DFT results

Cs2MoOF5 (I4mm), -2.4% biaxial strain in the (001) plane
functional: LDA
calculated VBM–CBM gap: 0.8 eV

rhombohedral CdMgO2 (No. 160)
functional: r²SCAN
calculated VBM–CBM gap: 1.2 eV

tetragonal Mg4CsAs3 (No. 123)
functional: HSE06
calculated VBM–CBM gap: 1.8 eV

cubic GaPtW6 (No. 200)
functional: HISS+SOC
calculated VBM–CBM gap: 0.0 eV

cubic Al2La6O (No. 225), +1.5% uniaxial strain along [110], other dimensions held
functional: HISS
calculated VBM–CBM gap: 0.0 eV

tetragonal Ge4AsP3 (No. 107)
functional: HSE06
calculated VBM–CBM gap: 0.0 eV

Ti3SeO5 (P31m)
functional: HSE06+D3
calculated VBM–CBM gap: 3.0 eV

stannite SnZnAg2Te4
functional: r²SCAN
calculated VBM–CBM gap: 0.0 eV

orthorhombic Al4P2AsSb (No. 38), +1.5% biaxial strain in the (001) plane
functional: HSE06
calculated VBM–CBM gap: 1.3 eV

hexagonal SnRh (No. 194)
functional: PBEsol
calculated VBM–CBM gap: 0.0 eV

tetragonal Al4ZnAu (No. 141), on the lattice of NiZnAl4
functional: HSE06
calculated VBM–CBM gap: 0.0 eV

hexagonal AlAuCa (No. 189), on the lattice of CaCuAl
functional: HISS
calculated VBM–CBM gap: 0.0 eV

orthorhombic cadmium metasilicate (No. 72)
functional: GW (G0W0 from r²SCAN)
calculated VBM–CBM gap: 4.8 eV
expt.: CdSiO3 (P21/c): band gap 5.1 eV (powder, 10 K, synchrotron UV-VUV luminescence excitation edge)

hexagonal cesium vanadium trichloride
functional: PBEsol
remark: not the ground state
calculated VBM–CBM gap: 0.0 eV

LuCuO2 (P63/mmc), -1% biaxial strain in the (10-10) plane
functional: HSE06
calculated VBM–CBM gap: 3.9 eV

ZrAgGa2 (P4/mmm), +3% biaxial strain in the (001) plane
functional: HSE06
calculated VBM–CBM gap: 0.0 eV